DFT results

| crystal | symmetry | case | theory | remark | result | lab value |
|---|---|---|---|---|---|---|
| Ti₃TaSi₄ | Pmmm | -3.6% [001] uniaxial strain | MACE-MPA-0 (machine-learned potential) | - | strain energy Es 6.998 meV atom⁻¹; stress along the uniaxial loading direction (positive for tension) -3.947 GPa | - |
| Li₂PdIn | F4̄3m | -2% [111] uniaxial strain | RPBE | - | V/N 17.1 Å³ per atom | - |
| CuCoAl2 | Fm-3m | - | DFT (PBE) | without LO-TO splitting | highest phonon wavenumber at q = 0 (without LO–TO splitting) 315 cm^-1 | - |
| ordered Pt₂Si₀.₅Ge₂.₅ | Imm2 | in the Sn₄SiGe₅ lattice | DFT-LDA | doubtful: a control may not isolate what it is meant to, or may not be quite as described | density of states within about 0.2 eV of the Fermi energy 0.574 states/eV per atom | - |
| ordered Sn₀.₅Ge₀.₅O₂ | Cmmm | +1.5% (010) biaxial strain | GW (G₀W₀@PBE) | - | calculated lowest direct band-gap energy E_dir 1.529 eV | - |
| MoSiC₂ | R3m | - | DFT (PBEsol) | - | heat of formation 0.28 eV/atom | - |
| α-PbO2-type germanium dioxide | - | - | rigid-ion Morse (force field) | - | V/N 9.3 Å³ per atom | GeO2 (P42/mnm): volume = 9.22 Å³/atom (diffraction) |
| Cs₂PdC₂ | P3̄m1 | - | DFT (PBEsol) | without LO-TO splitting | highest phonon wavenumber at q = 0 (without LO–TO splitting) 1826 cm^-1 | highest zone-centre phonon = 1841 cm⁻¹ (powder, Raman) |
| SrSc2HfO6 | Imm2 | - | LAK | - | calculated band gap Eg 4.59 eV | - |
| SnV₂CGe₂ | I4̄m2 | - | PET-OMAD-S (machine-learned potential) | doubtful: it relaxed to a cell whose proportions differ from the given one's by over 8% | lowest optical phonon frequency at Γ (imaginary shown as negative) -91.32 cm^-1 | - |
| CuAu-I-type MnPd | - | - | AM05 | not the ground state | V/N 14.4 Å³ per atom | volume = 14.84 Å³/atom (diffraction) |
| BaHfN₂ | R3m | +1.2% (0001) biaxial strain | DFT (PBEsol) | - | static dielectric constant ε0 12.6 | - |
| aluminum sulfide | Cc | - | DFT (PBEsol) | - | V/N 21.3 Å³ per atom | - |
| t-hafnium oxide | - | under 9 GPa pressure | r2SCAN meta-GGA | - | calculated lowest direct band-gap energy E_dir 5.400 eV | HfO2 (monoclinic, P21/c) at ambient pressure: smallest direct gap = 5.61 eV (powder, 300 K, diffuse reflectance) |
| spinel hafnium(IV) nitride | - | - | DFT (PBEsol) | without LO-TO splitting | highest phonon wavenumber at q = 0 (without LO–TO splitting) 805 cm^-1 | - |
| AuTe2Cl | Cmcm | +1% uniaxial strain along [100] | PBE+D3(BJ) | doubtful | density of states within about 0.2 eV of the Fermi energy 0.123 states/eV per atom | - |
| CaMgCl4 | P4/mmm | - | DFT (PBE) | without LO-TO splitting | highest phonon wavenumber at q = 0 (without LO–TO splitting) 257 cm^-1 | - |
| tetragonal lead titanate | P4mm | - | TPSS | - | heat of formation -2.38 eV/atom | formation enthalpy = -286.5 kcal/mol (distorted CaTiO3 type, 298 K) |
| Al₈C₃N₄ | R3̄m | - | DFT (PBEsol) | - | V/N 11.0 Å³ per atom | volume = 10.93 Å³/atom (diffraction) |
| ordered AlP₀.₅As₀.₅ | R3m | - | HSE06@PBE | - | calculated band gap Eg 2.07 eV | - |
| zinc blende cadmium sulfide | - | - | DFT-LDA | - | V/N 24.2 Å³ per atom | volume = 24.81 Å³/atom (diffraction) |
| chalcopyrite zinc germanium arsenide | - | -1.5% (110) biaxial strain | PBE+D3(BJ) | - | V/N 22.8 Å³ per atom | unstrained ZnGeAs2 (I-42d): volume = 22.40 Å³/atom (diffraction) |
| ordered Mg₀.₂₅Zn₀.₇₅O | Cc | -3% (001) biaxial strain | PET-OMat-S (machine-learned potential) | - | V/N 12.0 Å³ per atom | - |
| Tl₂CoFeF₇ | Imma | - | PBE+U | - | total magnetic moment per atom 0.18 μ_B/atom | - |
| nickel stannate | R3c | - | mBJ | doubtful | directionally averaged hole effective mass (harmonic mean) 7.321 m0 | - |
| LaNbC₂ | P4/mmm | - | DFT (PBEsol) | - | V/N 14.5 Å³ per atom | - |
| ZnBeSeTe | P3m1 | - | HSE06 hybrid DFT | - | calculated lowest direct band-gap energy E_dir 2.270 eV | - |
| LiSbS2 | R-3m | - | PBE+D3 | without LO-TO splitting | highest phonon wavenumber at q = 0 (without LO–TO splitting) 285 cm^-1 | - |
| ordered CoGe₀.₅Si₀.₅ | P2₁ | -1.2% [001] uniaxial strain | PET-MAD-S 1.6+D3(BJ) (machine-learned potential) | - | strain energy Es 1.314 meV atom⁻¹; stress along the uniaxial loading direction (positive for tension) -3.301 GPa | - |
| TiNbVSi₆ | P2 | - | rev-vdW-DF2 | - | density of states within about 0.2 eV of the Fermi energy 0.302 states/eV per atom | - |
| germanium difluoride | P2₁2₁2₁ | - | rev-vdW-DF2 | - | V/N 15.7 Å³ per atom | volume = 16.73 Å³/atom (diffraction) |
| 4H-silver | P6₃/mmc | - | DFT-LDA | - | lowest optical phonon frequency at Γ (imaginary shown as negative) 52.83 cm^-1 | - |